compound  symmetry  case  functional  remark  result  experiment
Cd2 Mg1 Ni2 O5  Cm  -  r2SCAN meta-GGA  -  max. atomic spin moment m_s 1.600 Bohr magnetons  -
1T-Li2NiO2  -  120° spin spiral  HSE06 hybrid DFT  -  max. atomic spin moment m_s 1.696 Bohr magnetons; energy relative to the FM-initialized state 16.26 meV per Ni atom  -
FeIr2  P-3m1  spins up-up-down  PBEsol+SOC  -  max. atomic spin moment m_s 2.364 Bohr magnetons; maximum absolute m_orb over all atomic sites 0.077 Bohr magnetons  -
CuMoF6  P63/mmc  -  HSE06 hybrid DFT  -  max. atomic spin moment m_s 0.857 Bohr magnetons  -
Fe4 O13 Sb5  P-1  -  DFT (PBEsol)  not the ground state  max. atomic spin moment m_s 3.823 Bohr magnetons  -
Ag1 Ni2 S4 V1  P-42m  -  HSE06 hybrid DFT  -  max. atomic spin moment m_s 0.920 Bohr magnetons  -
CuAs2O6  P-1  -  DFT (PBEsol)  -  max. atomic spin moment m_s 0.570 Bohr magnetons  -
MnMo7  P4/mmm  +1.6% biaxial strain in the (100) plane, other dimensions held  v2-sregTM  doubtful: the run may have ended in a false, metastable or unconverged electronic or spin state  max. atomic spin moment m_s 2.553 Bohr magnetons  -
Ba1 Ni1 O8 Se2  R-3  -  MS0  -  max. atomic spin moment m_s 1.730 Bohr magnetons  -
Br1 Ho1 S1  Pmmn  at the lattice parameters of HoSI  HSE06+D3(BJ)  -  max. atomic spin moment m_s 3.951 Bohr magnetons  -
Ba2 In1 Ir1 O6  C2/m  -  vdW-DF-C09  -  max. atomic spin moment m_s 1.013 Bohr magnetons  -
Fe1 Pd3  Pmmn  up-up-down-down spin configuration  LDA (VWN)  -  max. atomic spin moment m_s 3.179 Bohr magnetons; energy relative to the FM-initialized state 85.12 meV per Fe atom  Fe1 Pd3 (Pm-3m): ordered moment 3 μB (for Fe, neutron diffraction)
F6 In1 Mn1 V1  P-31c  -  DFT (PBEsol)  -  max. atomic spin moment m_s 4.524 Bohr magnetons; relative energy vs. P312 ordering -0.286 meV atom⁻¹  -
pyrite-type NiF2  -  up-up-down-down spin configuration  PBEsol+U  -  max. atomic spin moment m_s 1.730 Bohr magnetons; energy relative to the FM-initialized state -15.20 meV per Ni atom  NiF2 (rutile, P42/mnm): ordered moment 2 μB (for Ni)
Mg4 O5 V1  I4/m  ferromagnetic alignment  PBEsol+SOC  -  max. atomic spin moment m_s 2.540 Bohr magnetons; maximum absolute m_orb over all atomic sites 0.031 Bohr magnetons  -
Te2 V1  P-6m2  in the ferromagnetic phase  HSE06 hybrid DFT  -  max. atomic spin moment m_s 1.486 Bohr magnetons  -
Ca1 Mn1 O8 S1 Te1  P3m1  at the lattice parameters of CaMgTeSO8  r2SCAN meta-GGA  -  max. atomic spin moment m_s 4.517 Bohr magnetons  -
Zn2NiO3  P-3m1  -  HSE06 hybrid DFT  -  max. atomic spin moment m_s 1.696 Bohr magnetons  -
C4H8CuN2O4  P21/c  -  rVV10  -  max. atomic spin moment m_s 0.600 Bohr magnetons  -
Cr1 Hf1 Mo2 N4  P-6m2  ordering with P-6m2 symmetry, 14% of pairs unlike  HSE06 hybrid DFT  -  max. atomic spin moment m_s 2.712 Bohr magnetons  -
Gd3NbO7  C2221  at 15 GPa  r2SCAN meta-GGA  -  max. atomic spin moment m_s 6.742 Bohr magnetons  -
F6 Ni1 Pb2  P-3m1  at the lattice parameters of Ba2NiF6  DFT (PBEsol)  -  max. atomic spin moment m_s 1.648 Bohr magnetons  -
Fe1 I1 O6 Rb1  P312  under 5 GPa  HSE06 hybrid DFT  -  max. atomic spin moment m_s 1.920 Bohr magnetons; 50th-percentile optical transition energy 8.820 eV  -
Ca2VO4  Pbam  spins ferromagnetic  sX-LDA  -  max. atomic spin moment m_s 1.134 Bohr magnetons  -